LDA gives LaSc2Mg3 [P4/mmm] a mean atomic volume of 24.5 Å³ per atom. r²SCAN gives Cs₂RbKF₄ [P2/m, #10] (cell parameters taken from Cs₂RbTlF₄) (remark: without LO-TO splitting) a highest optical phonon frequency at Γ of 240 1/cm. In the lab, SrZn2P2 (P-3m1) shows a smallest direct gap of 1.89 eV (powder, diffuse reflectance). vdW-DF-C09 gives SrZn2P2 [P-3m1] a theoretical direct gap E_g,dir of 0.928 eV. HSE06 predicts that CoBiS [Pmn2₁, #31] (remark: doubtful) has a theoretical direct gap E_g,dir of 0.539 eV. HSE06 predicts that Pb₄SnS₃Se₂ [Imm2, #44] (biaxially strained by -2% in the (100) plane) has a mean atomic volume of 26.6 Å³ per atom. r²SCAN+D3(BJ) predicts that B1 magnesium selenide (remark: without LO-TO splitting) has a highest optical phonon frequency at Γ of 195 1/cm. r²SCAN+D4 predicts that K₃Ag₃As₂ [R-3m, #166] has a ΔE_f of -0.41 eV/atom. MACE-MPA-0 (machine-learned potential) gives La₂MnCoSi₆ [Amm2, #38] a bulk modulus K of 112 GPa. rev-vdW-DF2 predicts that ZrTeS4 [P2/m] (remark: without LO-TO splitting) has a highest optical phonon frequency at Γ of 306 1/cm. r²SCAN+D3(BJ) gives InGa₄BP₆ [P3m1, #156] a mean atomic volume of 19.4 Å³ per atom. PET-OMAD-S (machine-learned potential) predicts that Zr₅NbC₂N₄ [P-6m2, #187] (remark: without LO-TO splitting) has a highest optical phonon frequency at Γ of 674 1/cm. PET-OMAD-S (machine-learned potential) gives Sn₃Ge₄C [P3m1, #156] (+1% [0001] uniaxial strain) a strain energy of 0.891 meV atom⁻¹ and a σ_uniaxial (tensile > 0) of 1.154 GPa. r²SCAN predicts that Na2Se5 [C2/m] has a theoretical direct gap E_g,dir of 1.032 eV. PET-OMAD-S (machine-learned potential) predicts that V₆CN₂ [P312, #149] has a ΔE_f of -0.96 eV/atom. r²SCAN+D3(BJ) predicts that ScZnRhO₄ [Imma, #74] has a mean atomic volume of 11.2 Å³ per atom. Experiment gives SrSe (Fm-3m) a density of 4.54 g/cm³. HSE06 predicts that strontium selenide [R3m, #160] has a ρ of 4.452 g/cc, a mean nearest-neighbor separation of 3.129 Å, a unit-cell edge length a of 4.347 Å, a c-axis lattice parameter of 22.78 Å and an average Se-site bond length (6 nearest neighbors) of 3.147 Å. HISS+SOC predicts that CaGaSiN [P4/nmm, #129] has a mean atomic volume of 16.8 Å³ per atom. HSE06+D3 predicts that GaSF [R3m, #160] (pressurized to 6 GPa) has a mean atomic volume of 17.0 Å³ per atom. rev-vdW-DF2 predicts that AgNiIn₂Bi₂ [F222, #22] has a N(E) within ~0.2 eV of E_F of 0.487 states/eV per atom. HSE12s gives Ta₂NbWMo₂ [Cmmm, #65] a mean atomic volume of 16.5 Å³ per atom. r²SCAN predicts that HgZn₅S₄Te₂ [R3, #146] (remark: without LO-TO splitting) has a highest optical phonon frequency at Γ of 312 1/cm. HSE06 predicts that lithium hexafluorotantalate [C2/m, #12] has a theoretical band-gap energy of 8.51 eV. vdW-DF-cx predicts that Ta₃Si [I4/mmm, #139] has a mean atomic volume of 16.7 Å³ per atom. MS-PBEl gives La₂AgCuSi₂ [P-6m2, #187] a mean atomic volume of 22.5 Å³ per atom.